Simulation summary

monoclinic MgAl5 [#12] by r2SCAN meta-GGA -> volume 16.9 Å³ per atom
(0001) hcp Ti surface, d_slab = 11.6 Å by GGA-PBE -> mean distance to the nearest neighbour 2.782 Å, distance between the film's outermost nuclei 9.083 Å, shortest distance between two atoms 2.746 Å
orthorhombic ordered GeS0.5Se0.5 [#26], 2D sheet, 3-layer slab by rev-vdW-DF2 (remark: doubtful) -> electron affinity 3.98 eV
Ge5SiN8 [I-4], neutral N vacancy (next to 3 Ge), 28-atom cell, from the pure elements by SevenNet-l3i5 (machine-learned potential) -> defect formation energy 1.63 eV
monoclinic AlGaPAs [#6] by AM05 (remark: doubtful: it includes the strain energy of another functional's geometry) -> energy of mixing from Al2PAs and Ga2PAs in the Pmn21 structure 4.616 meV/atom
rorisite (CaFCl) [#129], Cs_Ca, 1 in every 8 substituted by r2SCAN meta-GGA -> net spin moment of the cell 0.999 μB, largest spin moment on one atom 0.234 μB
rhombohedral GaTe [#160] by PBE+D3(BJ) -> lattice constant a 4.080 Å, lattice constant c 24.80 Å, density 5.500 g/cm³, mean distance to the nearest neighbour 2.563 Å, mean spacing of the layers 8.266 Å [experimental value: GaTe (monoclinic, C2/m): density = 5.44 g/cm³]
cubic Zr4C3N [#221] by GGA-PBE -> density of states within about 0.4 eV of the Fermi level 0.200 states/eV per atom
rhombohedral CrBr3, 2D sheet, 2-layer slab by vdW-DF2 -> largest spin moment on one atom 3.165 μB
tetragonal MnSnGe [#129] by SevenNet-0 (machine-learned potential) (remark: not the ground state) -> volume 17.7 Å³ per atom
trigonal ordered Cd0.5Zn0.5S [#156] by GGA-PBEsol -> calculated band gap 1.32 eV
B2 KBr by DFT-LDA -> calculated widest gap near the Fermi level 3.683 eV, calculated gap between filled and empty levels 3.683 eV [experimental value: KBr (Fm-3m): band gap = 7.4 eV]
In4Se3S [P3m1], Hg substituting for In (site 3 of 4), 1 in 16 by DFT-LDA (remark: doubtful: the moment doesn't fit the electron count, so bands are partly filled on this k-mesh) -> net spin moment of the cell 0.555 μB, largest spin moment on one atom 0.033 μB
monoclinic ordered MgS0.6Se0.4 [#8] by GGA-PBEsol -> calculated smallest direct gap 2.749 eV
rhombohedral Sb2S3 [#166] by DFT-LDA -> volume 22.7 Å³ per atom [experimental value: Sb2S3 (Pnma): volume = 24.22 Å³/atom (128 K, diffraction)]
cubic PbGe [#216], Ge_Pb (q = 0), 32-atom simulation cell by r2SCAN meta-GGA -> density of states within about 0.4 eV of the Fermi level 0.172 states/eV per atom
GeS, As_S in a sheet, 1 in every 16 substituted by GGA-PBEsol (remark: doubtful: it includes the strain energy of another functional's geometry) -> substitution energy 1.33 eV
(001) tetragonal CuAuSn surface [#139], d_slab = 12.8 Å by r2SCAN meta-GGA (remark: doubtful: the k-mesh, or the interpolation on it, may be too coarse) -> density of states within about 0.2 eV of the Fermi level 0.388 states/eV per atom
B11 ZrAg [P4/nmm], (001) surface, 13.1 Å film by r2SCAN meta-GGA -> density of states within about 0.2 eV of the Fermi level 1.004 states/eV per atom
Ag3In, film, in (111) orientation,, about 10 Å thick, with tin in place of the outermost indium by GGA-PBE (remark: doubtful) -> density of states within about 0.2 eV of the Fermi level 0.432 states/eV per atom
pyrochlore Lu2Zr2O7 [Fd-3m] by GGA-PBE -> calculated band gap 2.37 eV
(11-20) rhombohedral YInTeSe surface [#160], d_slab = 8.4 Å by AM05 -> electron affinity 3.04 eV
(10-10) delta′-NbN surface [#194], d_slab = 5.2 Å by GGA-PBE -> work function 3.52 eV [experimental value: NbN (phase not stated): work function = 3.92 eV]
RuIrGaAl [P4mm], (110) surface, 8.5 Å film by MS2 -> work function 4.91 eV